Simulation summary

r2SCAN meta-GGA predicts that K2Rb3AuO2Te in No. 25 has a heat of formation of -1.2 eV per atom.
HSE06 hybrid DFT predicts that a (0 0 1)-oriented CaIr4Si2 surface in No. 136 (5.7 Å slab) (remark: doubtful: it includes the strain energy of another functional's geometry) has a γ_surf of 2.4 J/m^2.
MS1 gives NiBiF5 in No. 15 (remark: not the ground state) a maximum spin magnetic moment on a single atom of 1.785 μB.
HSE06 hybrid DFT gives a (1 0 0)-oriented Mg6AuZn surface in No. 139 (9.1 Å slab) (remark: doubtful: it includes the strain energy of another functional's geometry) a γ_surf of 0.8 J/m^2.
r2SCAN meta-GGA gives Pb2CdS2Se in No. 1 a lattice constant a of 4.256 Å, a unit-cell parameter b of 4.400 Å and a lattice parameter c of 9.115 Å.
SevenNet-l3i5 (machine-learned potential) predicts that Cr4CuTe8 in No. 216 has a bulk elastic modulus of 37 GPa.
HSE06 hybrid DFT gives Ba_La^0 in BaLaTe2 in No. 123 (32-atom supercell, referenced to the pure elements) (remark: doubtful: it includes the strain energy of another functional's geometry) a defect formation energy of -0.8 eV.
MS0 predicts that a (1 0 0)-oriented ZrAsS surface in No. 71 (5.4 Å slab) (remark: doubtful) has an average DOS within approximately ±0.2 eV of the Fermi level of 0.351 states/eV per atom.
SevenNet-l3i5 (machine-learned potential) predicts that the (11-20) surface of La2CoSi in R3m (4.0 Å film) has a γ_surf of 1.0 J/m^2.
optB88-vdW gives Sn3Br2I4 in No. 164 (remark: doubtful: it includes the strain energy of another functional's geometry) a heat of formation of -0.9 eV per atom.
rev-vdW-DF2 gives MgSc4Zr in No. 123 an average DOS within approximately ±0.4 eV of the Fermi level of 1.479 states/eV per atom.
HSE06 hybrid DFT predicts that Au substituting for W in CaWO4 in I41/a (1 in 8) has a computed max. energy gap near EF of 1.322 eV, a computed energy of the lowest unoccupied state relative to the highest occupied state of 0.877 eV, a total spin magnetic moment of the cell of 3 μB and a maximum spin magnetic moment on a single atom of 0.590 μB.
DFT (PBEsol) gives a (11-20)-oriented CaMgCu2P2 surface in No. 164 (7.9 Å slab) a computed Eg^dir of 0.346 eV.
HSE12s predicts that the (010) surface of CaNi2In2 in C2/m (11.9 Å film) has an average DOS within approximately ±0.2 eV of the Fermi level of 0.488 states/eV per atom.
DFT (PBEsol) gives a (11-20)-oriented CoNi2Cu5 surface in No. 160 (3.7 Å slab) a magnetization M of 0.4 μB per atom.
HSE06 hybrid DFT predicts that a neutral Pb interstitial in PtPbAsO6 in P312 (27-atom cell) (remark: doubtful: a missing or small moment may come from starting with too little spin, or none) has an average DOS within approximately ±0.4 eV of the Fermi level of 0.188 states/eV per atom.
DFT (PBEsol) predicts that the (10-10) surface of Cs4RbCuSb2 in R-3m (9.1 Å film) has a vacuum work function of 1.6 eV.
HSE06 hybrid DFT predicts that a (10-10)-oriented Y3PdZn3Ge2 surface in No. 189 (11.8 Å slab) has a vacuum work function of 3.0 eV.
MS0 predicts that a free-standing 2D crystal of VSn2Se6 in No. 162 (layer count 1) (remark: doubtful: the cells may differ in a second way, such as a distortion that only some of them made, so their differences needn't come from the stated change) has an average DOS within approximately ±0.2 eV of the Fermi level of 0.303 states/eV per atom.
r2SCAN meta-GGA predicts that a (11-20)-oriented SrPtWO6 surface in No. 149 (7.9 Å slab) (remark: doubtful: a missing or small moment may come from starting with too little spin, or none) has a γ_surf of 1.3 J/m^2.
r2SCAN meta-GGA predicts that Mg4Nb4FeRu3Ni4 in No. 215 has a heat of formation of -0.1 eV per atom.
MS-PBEl gives Y substituting for Nb (site 3 of 3) in Nb5Si3 in Fmmm (1 in 20) an average DOS within approximately ±0.4 eV of the Fermi level of 0.380 states/eV per atom.
r2SCAN meta-GGA gives FePd4Co4 in No. 12 an average DOS within approximately ±0.4 eV of the Fermi level of 0.660 states/eV per atom, a spin polarisation in the vicinity of the Fermi level of -66.73 % and a maximum spin magnetic moment on a single atom of 3.295 μB.
HISS predicts that Ba3Ag2 in No. 148 has an average DOS within approximately ±0.4 eV of the Fermi level of 0.849 states/eV per atom.
DFT (PBEsol) gives a (11-20)-oriented YCuSi surface in No. 187 (16.3 Å slab) a γ_surf of 1.8 J/m^2.
HSE06 hybrid DFT predicts that a (1 0 0)-oriented Hf2N2Se surface in No. 71 (12.4 Å slab) has an electron affinity of 2.9 eV.
DFT (PBEsol) predicts that Mo_Cr in WCr4Ga in No. 216 (substituted fraction x = 1/16) has a substitution energy of 0.6 eV.
r²SCAN+D3(BJ)-ATM gives Sn_Ta in CuTa2O6 in No. 71 (substituted fraction x = 1/8) a substitution energy of 6.2 eV.
r²SCAN+rVV10 gives L12 Fe3Ge an average DOS within approximately ±0.4 eV of the Fermi level of 0.452 states/eV per atom, a spin polarisation in the vicinity of the Fermi level of -3.68 % and a maximum spin magnetic moment on a single atom of 2.730 μB. When it is measured, the ordered moment is 2.2 μB (for Fe, by magnetisation measurements).
DFT (PBEsol) predicts that Pb2CdSnTe4 in No. 160 has a lowest Γ-point phonon frequency excluding acoustic modes (imaginary reported as negative) of 43.12 cm⁻¹.
DFT (PBEsol) predicts that Er_Hf in HfTiSi2O8 in No. 6 (substituted fraction x = 1/4) (remark: doubtful) has a total spin magnetic moment of the cell of 3.822 μB and a maximum spin magnetic moment on a single atom of 3.038 μB.
DFT (PBEsol) gives Pd5Sn in No. 67 a Debye temperature from elastic constants of 284.1 K.